| formula | symmetry | case | method | remark | result | observed |
|---|---|---|---|---|---|---|
| Al2 Ca1 O4 | P2_1/m | Sc-for-Ca substitution, 1 out of 4 | PBEsol+SOC | - | net spin moment of the cell 1 μB; largest spin moment on one atom 0.601 μB; largest orbital moment on one atom, in size 0.007 μB | - |
| C1 P1 Sc3 | Cmcm | F-for-C substitution, 1 out of 6 | DFT-PBEsol | - | substitution energy -3.8 eV | - |
| ilmenite-type SnTiO3 | R-3 | sheet, 2 layers | DFT-HSE06 | - | theoretical band gap 2.2 eV | bulk SnTiO3 (R-3): band gap = 1.82 eV (powder, diffuse reflectance) |
| Ni1 Pd3 Sb8 | R-3 | (0001) facet, film 11.1 angstroms in thickness | DFT-HSE06 | doubtful: it includes the strain energy of another functional's geometry | surface energy 0.9 J/m² | - |